Q: What does DFT-r2SCAN give for tetragonal dimolybdenum boride (#140) (+0.5% uniaxial strain along [001])?
A: The lattice constant a is 5.536 Å, the cell parameter along the c axis is 4.781 Å, the density ρ is 9.191 g/cm^3, the mean nearest-neighbour distance is 2.378 Å, the shortest B nearest-neighbour distance is 2.378 Å and the longest center-to-vertex distance in the B coordination polyhedron is 2.391 Å.
In experiments on unstrained Mo2B (tetragonal, I4/mcm), a = 5.543 Å and the density is 9.26 g/cm³.

Task: estimate the DFT-r2SCAN result for orthorhombic Nb-Mo compound Nb15Mo (#65).
Answer: lattice constant a 6.588 Å, b-axis lattice constant 9.266 Å, cell parameter along the c axis 9.329 Å, density ρ 8.686 g/cm^3 and mean nearest-neighbour distance 2.826 Å

Q: What does DFT-r2SCAN give for tetragonal Ti-Mo-Al compound Ti5Mo4Al (#123)?
A: The lattice constant a is 3.207 Å, the cell parameter along the c axis is 15.47 Å, the density ρ is 6.784 g/cm^3 and the mean nearest-neighbour distance is 2.718 Å.

Task: estimate the DFT-HSE06 result for tetragonal As4CdGe2Zn (#82) (+1.6% uniaxial strain along [001]).
Answer: lattice constant a 5.803 Å, cell parameter along the c axis 11.47 Å, density ρ 5.352 g/cm^3, mean nearest-neighbour distance 2.475 Å, shortest Cd nearest-neighbour distance 2.624 Å and longest center-to-vertex distance in the Cd coordination polyhedron 2.624 Å

Task: estimate the DFT-r2SCAN result for MgCu2SnTe4 (I-42m).
Answer: lattice constant a 6.228 Å, cell parameter along the c axis 12.36 Å, density ρ 5.406 g/cm^3 and mean nearest-neighbour distance 2.641 Å

Q: What does DFT-PBEsol give for L10 FePt (#123) (-0.8% biaxial strain in the (001) plane) (remark: not the ground state)?
A: The lattice constant a is 2.681 Å, the cell parameter along the c axis is 3.678 Å, the density ρ is 15.76 g/cm^3, the mean nearest-neighbour distance is 2.641 Å, the shortest Fe nearest-neighbour distance is 2.641 Å and the longest center-to-vertex distance in the Fe coordination polyhedron is 2.681 Å.
As measured, unstrained FePt (CuAu type (L1_0), P4/mmm) has a = 2.719, c = 3.722 Å (primitive tetragonal cell, c/a = 1.369). As measured, unstrained FePt (tetraferroplatinum, P4/mmm) has a density of 15.07 g/cm³.

Q: What does DFT-PBEsol give for tetragonal Pt-Ni compound Pt4Ni5 (#139) (+1.6% biaxial strain in the (001) plane)?
A: The lattice constant a is 7.929 Å, the cell parameter along the c axis is 3.644 Å, the density ρ is 15.56 g/cm^3, the mean nearest-neighbour distance is 2.546 Å, the shortest Pt nearest-neighbour distance is 2.537 Å and the longest center-to-vertex distance in the Pt coordination polyhedron is 2.855 Å.

Task: estimate the r²SCAN+D3(BJ) result for triclinic C9H5N (#2) (+1.5% biaxial strain in the (001) plane).
Answer: lattice constant a 3.814 Å, b-axis lattice constant 8.928 Å, cell parameter along the c axis 10.14 Å, density ρ 1.272 g/cm^3, mean nearest-neighbour distance 1.148 Å and shortest H nearest-neighbour distance 1.081 Å

Q: What does DFT-PBEsol give for rhombohedral silver indium diselenide (#166)?
A: The lattice constant a is 3.940 Å, the cell parameter along the c axis is 19.33 Å, the density ρ is 7.296 g/cm^3 and the mean nearest-neighbour distance is 2.786 Å.
Experimentally, it has a = 3.947, c = 19.884 Å (α-NaFeO2 type, 300 K, high-pressure phase, metastable at 1 bar). Experimentally, AgInSe2 (chalcopyrite, I-42d) has a density of 5.81 g/cm³ (X-ray).

Task: estimate the DFT-r2SCAN result for α-PbO2 (Pbcn) (-2.4% uniaxial strain along [100]).
Answer: lattice constant a 4.936 Å, b-axis lattice constant 6.031 Å, cell parameter along the c axis 5.543 Å, density ρ 9.627 g/cm^3, mean nearest-neighbour distance 2.139 Å and shortest Pb nearest-neighbour distance 2.139 Å
Measurements on PbO2 (Pbcn) find a = 4.948, b = 5.951, c = 5.497 Å (diffraction, on the paper's own axes). Measurements on unstrained PbO2 (α (columbite), Pbcn) find a density of 9.8 g/cm³ (X-ray).

Task: estimate the DFT-PBEsol result for BaTiSe3 (P3m1).
Answer: lattice constant a 4.523 Å, cell parameter along the c axis 7.372 Å, density ρ 5.367 g/cm^3 and mean nearest-neighbour distance 2.694 Å

Task: estimate the DFT-r2SCAN result for orthorhombic Nb-Ir compound Nb5Ir7 (#25) (+1.2% uniaxial strain along [010]).
Answer: lattice constant a 2.816 Å, b-axis lattice constant 13.88 Å, cell parameter along the c axis 4.818 Å, density ρ 15.97 g/cm^3, mean nearest-neighbour distance 2.749 Å and shortest Ir nearest-neighbour distance 2.724 Å